Simulation summary

crystal & symmetry & case & functional & remark & volume [Å3/atom] & experimental value \\
\hline
V$_3$FeCo$_4$ & I4/mmm & - & MACE-MPA-0 (machine-learned potential) & - & 11 & - \\
InAs & P6$_3$/mmc & - & r²SCAN & - & 23 & InAs (F-43m): volume 27.79 Å³/atom (diffraction) \\
LaTaO$_4$ & Pbca & under biaxial strain of +1.2% in the (001) plane & GGA-PBEsol & - & 14 & unstrained LaTaO4 (Pbca): volume 13.66 Å³/atom (diffraction) \\
SbAs$_3$Se$_2$Te$_4$ & Pm & - & rev-vdW-DF2 & - & 28 & - \\
Ni$_4$Au$_2$Ag$_3$ & C2/m & - & r²SCAN & - & 14 & - \\
CIN & Pmmn & at 1.5 GPa & PBEsol+D3(BJ) & - & 21 & - \\
Y$_4$HfRh$_5$ & P4/mmm & - & GGA-PBEsol & - & 19 & - \\
CsMg3ZnPAs2 & Pmm2 & -1% biaxial strain in the (010) plane & GAM & - & 26 & - \\
Sc$_2$Ir$_3$PdSi$_4$ & P$\bar{4}$m2 & - & vdW-DF3-opt2 & - & 16 & - \\
Ta$_3$CuAu$_2$Zn$_6$ & Cmmm & - & GGA-PBEsol & - & 15 & - \\
Mg$_2$AlO$_4$ & I4/mmm & - & r²SCAN & - & 10 & - \\
C$_2$H$_6$Hg$_2$O$_6$Se$_2$ & C2/c & at a pressure of 6 GPa & HSE06+D3 & - & 11 & - \\
Ge$_2$SnS$_2$Te & P$\bar{3}$m1 & - & MACE-MPA-0 (machine-learned potential) & - & 24 & - \\
cubic perovskite SrTaO3 & Pm-3m & +3% biaxial strain in the (110) plane & HSE & - & 13 & - \\
TiNb3CN3 & R3m & -3% biaxial strain in the (10-10) plane & GGA-PBEsol & - & 10 & - \\
Hf$_3$Sb$_2$ & R$\bar{3}$m & - & GGA-PBEsol & - & 23 & - \\
W$_2$CoNiSi$_2$ & R$\bar{3}$m & - & HSE & - & 14 & - \\
C40 VSi$_2$ & P6$_2$22 & - & GGA-PBEsol & - & 12 & volume 12.82 Å³/atom (diffraction) \\
Ba$_2$WInO$_6$ & Fm$\bar{3}$m & - & r²SCAN & - & 14 & - \\
C$_2$H$_{12}$Ga$_2$N$_2$ & P2$_1$/c & at a pressure of 1 GPa & HSE06+D3 & - & 9 & - \\
Y$_2$O$_3$ & Pbca & - & GGA-PBEsol & - & 14 & Y2O3 (Ia-3): volume 14.89 Å³/atom (diffraction) \\
K$_4$NiO$_4$ & C2/m & AFM stacking of FM (110) layers & GGA-PBEsol & - & 17 & - \\
YHfFe$_2$CGe$_2$ & Cm & at a pressure of 2.5 GPa & r²SCAN & - & 15 & - \\
Y$_2$Cr$_2$C$_3$ & C2/m & - & GGA-PBEsol & - & 13 & - \\
Ag4Au5Zn & P2/m & +0.5% uniaxial strain along [100] & r²SCAN & - & 17 & - \\
KSrP & P4/nmm & - & LDA & - & 33 & - \\
TiAu$_4$ & I4/m & under biaxial strain of +1% in the (001) plane & HSE & - & 17 & - \\
BiSbTe$_3$ & R3m & - & MS-PBEl & doubtful: it relaxed to a cell whose proportions differ from the given one's by over 8% & 32 & - \\
Ag$_2$CO$_3$ & P2$_1$/m & - & LAK & - & 13 & volume 12.57 Å³/atom (diffraction) \\
YPd$_5$Al$_4$ & P4/mmm & - & HSE & - & 15 & - \\
AgCd$_2$InS$_4$ & Cm & - & SCAN & - & 25 & - \\
ordered La$_2$Ru$_2$Al$_{0.5}$Ga$_{0.5}$ & C2 & under biaxial strain of -1.2% in the (100) plane & HSE & - & 22 & - \\